DFT results

PET-MAD-S 1.6 (machine-learned potential) gives tetragonal TaNb₅Mo₄Rh₂ (I4/mmm, no. 139) a mean atomic volume of 17 Å³/atom. PBEsol gives orthorhombic Nb₃TiCN₂ (Immm, no. 71) a mean atomic volume of 12 Å³/atom. As measured, unstrained B (R-3m) has a volume of 7.32 Å³/atom (diffraction). PBEsol gives alpha-B (+2.4% biaxial strain in the (0001) plane) a mean atomic volume of 7 Å³/atom. WC gives trigonal InAl₂N₃ (P3m1, no. 156) (-1% uniaxial strain along [0001]) a mean atomic volume of 12 Å³/atom. r2SCAN gives Hf₂SnN MAX phase (P6₃/mmc, no. 194) a mean atomic volume of 17 Å³/atom. rVV10 gives trigonal HfZr₂S₅Se (P3m1, no. 156) a mean atomic volume of 23 Å³/atom. SCAN+rVV10 gives trigonal Sc₂GeSb₂Te₇ (P3̄m1, no. 164) a mean atomic volume of 31 Å³/atom. r2SCAN+SOC predicts that trigonal WMo₂AlN₄ (P3m1, no. 156) has a mean atomic volume of 11 Å³/atom. rigid-ion Morse (force field) predicts that tetragonal BaMgO₂ (P4/nmm, no. 129) has a mean atomic volume of 15 Å³/atom. LDA gives tetragonal Sr₂AuSb (P4/mmm, no. 123) a mean atomic volume of 28 Å³/atom. MACE-MPA-0 (machine-learned potential) predicts that ZnCd4S2Te3 (R3m) has a mean atomic volume of 31 Å³/atom. HISS predicts that cubic Rh₃Ir (Pm3̄m, no. 221) has a mean atomic volume of 13 Å³/atom. B3LYP predicts that cubic FrCsPb₂F₆ (Fm3̄m, no. 225) has a mean atomic volume of 24 Å³/atom. PBEsol gives triclinic CuGeF₆ (P1̄, no. 2) (-0.5% biaxial strain in the (001) plane) a mean atomic volume of 12 Å³/atom. r2SCAN gives tetragonal Ga₃BP₄ (P4̄m2, no. 115) (+0.75% biaxial strain in the (001) plane) a mean atomic volume of 18 Å³/atom. r2SCAN gives irarsite (IrAsS) (P213) a mean atomic volume of 16 Å³/atom.